Calculated properties

| crystal | symmetry | case | theory | result | measured |
|---|---|---|---|---|---|
| K2MgVF7 | Imma | - | PBE+U | average volume per atom 15.0 Å3/atom | - |
| Cu3O2Se | P-6m2 | at 5 GPa | DFT (PBEsol) | average volume per atom 12.8 Å3/atom | - |
| Zn4S3Se | Pm, No. 6 | - | DFT (r2SCAN) | average volume per atom 20.3 Å3/atom | - |
| Mn3GaN | Pm-3m | spins ferromagnetic | DFT (PBEsol) | magnetization M 0.58 μB per atom | - |
| Sn2Zn2S3Se | P3m1, No. 156 | - | DFT (LDA) | hole effective mass (harmonic mean over directions) 0.437 m_e | - |
| Ga3PAs2 | P3m1, No. 156 | (0001) biaxial strain, ε = +1% | DFT (PBE) | strain energy 2.159 meV/atom; half-trace of the in-plane stress tensor (compression negative) 1.495 GPa | - |
| Sn3Ge3N8 | R3, No. 146 | (0001) biaxial strain, ε = +0.8% | DFT (PBE) | effective mass of electrons 0.11 m_e | - |
| MgFeF5 | C2/c, No. 15 | - | PBE+U | magnetization M 0.00 μB per atom | - |
| InGa5P6 | Cm, No. 8 | (001) biaxial strain, ε = +1.5% | PET-OMat-S+D3(BJ) (machine-learned potential) | strain energy 3.699 meV/atom; half-trace of the in-plane stress tensor (compression negative) 1.848 GPa | - |
| boron monophosphide | P-6m2, No. 187 | - | DFT (LDA) | average volume per atom 15.4 Å3/atom | BP (F-43m): volume = 11.77 Å³/atom (diffraction) |
| CsFeS2 | Immm, No. 71 | - | DFT (r2SCAN) | longest center-to-vertex distance in the S coordination polyhedron 2.239 Å | - |
| Sr2HfTiO6 | I4/m, No. 87 | (001) biaxial strain, ε = +1.5% | DFT (PBEsol) | average volume per atom 12.9 Å3/atom | - |
| W4S7Se | P3m1 | -1% uniaxial strain along [11-20] | DFT (r2SCAN) | calculated smallest valence-to-conduction band gap at the same k-point 1.510 eV | - |
| Pb4SSe3 | P4/mmm, No. 123 | - | DFT (LDA) | average volume per atom 26.4 Å3/atom | - |
| RuFe3Pb4 | R3, No. 146 | - | PET-OMat-S (machine-learned potential) | frequency of the lowest Γ-point optical mode (negative values denote imaginary frequencies) 45.07 cm⁻¹ | - |
| Ba2ZrTiO6 | P4/mmm, No. 123 | +2.4% [100] uniaxial strain | DFT (PBE) | calculated band gap 2.15 eV | unstrained Ba2ZrTiO6 (alloy, Pm-3m): band gap = 3.3 eV (diffuse reflectance) |